Calculated properties

ordered HgS0.25Te0.75 (No. 160), on the lattice of Cd4STe3 | HSEsol | density of states within about 0.2 eV of the Fermi level: 0.030 states/eV per atom
YScSi (No. 139) | GGA-PBEsol | bulk modulus: 77 GPa
ordered SrRu2SiAs0.5P0.5 (No. 38) | r²SCAN | density of states within about 0.4 eV of the Fermi level: 0.429 states/eV per atom | highest zone-centre vibration of the computed cell: 403.7 cm⁻¹ | energy of mixing from SrRu2SiP and SrRu2SiAs in the I4mm structure: -0.925 meV/atom
YTeI (No. 59) | PET-OMAD-S+D3(BJ) (machine-learned potential) | volume: 34 Å³ per atom
CuO (No. 131) | r²SCAN | density of states within about 0.2 eV of the Fermi level: 0.555 states/eV per atom | mean Fermi velocity: 2.946 10⁵ m/s | Drude plasma energy (mean over directions): 3.669 eV | Drude plasma energy (in the basal plane): 3.048 eV | Drude plasma energy (along c): 4.670 eV | resistivity times mean free path, ρλ (mean over directions): 12.09 10⁻¹⁶ Ω m²
SrMgCu2Ga2 (No. 164) | PET-OMAD-S (machine-learned potential) | volume: 19 Å³ per atom
K2GeAs2 (No. 72) | HSE | volume: 31 Å³ per atom [lab value: volume 30.58 Å³/atom (diffraction)]
TaPd2 (No. 63) | r²SCAN (remark: doubtful) | density of states within about 0.4 eV of the Fermi level: 0.469 states/eV per atom | shear modulus (Hill average): 65.90 GPa | Young's modulus (Hill average): 180.1 GPa | highest zone-centre vibration of the computed cell: 220.4 cm⁻¹ | Poisson's ratio (Hill average): 0.367 | longitudinal speed of sound in a polycrystal: 4.763 km/s
Ba2ZrTaO6 (No. 225) | LDA | density of states within about 0.2 eV of the Fermi level: 0.184 states/eV per atom
BaMgZrSe4 (No. 125), +1.6% biaxial strain in the (001) plane | PET-OMat-S (machine-learned potential) (remark: without LO-TO splitting) | top optical phonon: 323 cm⁻¹
ScTaC2 (No. 160) | r²SCAN | energy of formation: -0.5 eV per atom
ZrGeO4 (No. 65) | MS2 | calculated smallest direct gap: 1.730 eV
Mo (No. 72) | MACE-MPA-0 (machine-learned potential) | volume: 16 Å³ per atom [lab value: Mo (Im-3m): volume 15.58 Å³/atom (diffraction)]
MgNi3S4 (P-43m) | vdW-DF3-opt2 | density of states within about 0.2 eV of the Fermi level: 0.845 states/eV per atom
CuBC4N4 (P-43m) | HSE | calculated band gap: 4.8 eV
AuGeAs2 (No. 12), -0.75% biaxial strain in the (010) plane | GGA-PBEsol | lowest optical phonon at the zone centre (negative if imaginary): 54.98 cm⁻¹
MgHgTe2 (P-4m2), +1% biaxial strain in the (001) plane | r²SCAN | volume: 35 Å³ per atom
Cu2CrBr6 (No. 148) | PBEsol+DMFT (remark: doubtful: differences from other cells or methods may come from unequal k-meshes, smearings or other settings) | largest lasting moment of a d shell in the paramagnet: 2.262 μB | largest instantaneous moment of a d shell: 2.550 μB
Ga2Al2AsN3 (No. 156) | PET-OMat-S (machine-learned potential) | volume: 15 Å³ per atom
TiTaAu (No. 129) | r²SCAN | density of states within about 0.2 eV of the Fermi level: 0.858 states/eV per atom | Drude plasma energy (mean over directions): 4.439 eV | Drude plasma energy (in the basal plane): 4.860 eV | Drude plasma energy (along c): 3.444 eV | resistivity times mean free path, ρλ (mean over directions): 10.15 10⁻¹⁶ Ω m² | resistivity times mean free path, ρλ (in the basal plane): 8.289 10⁻¹⁶ Ω m²
Mg2Bi2O7 (C2/m) | r²SCAN (remark: doubtful: two programs disagree under PBEsol) | mean electronic relative permittivity: 4.982 | long-wavelength refractive index (mean over directions): 2.232
In3Ga5P2As6 (R3m) | MACE-MPA-0+D3(BJ) (machine-learned potential) | elastic constant C44: 24.08 GPa | Poisson's ratio (Hill average): 0.312 | Vickers hardness (empirical estimate): 4.276 GPa | longitudinal speed of sound in a polycrystal: 4.494 km/s | transverse speed of sound in a polycrystal: 2.347 km/s | elastic Debye temperature: 269.8 K
In3Al3P5Sb (No. 8) | HISS | volume: 24 Å³ per atom
Ba2RhCu2 (No. 166) | GGA-PBEsol (remark: without LO-TO splitting) | top optical phonon: 219 cm⁻¹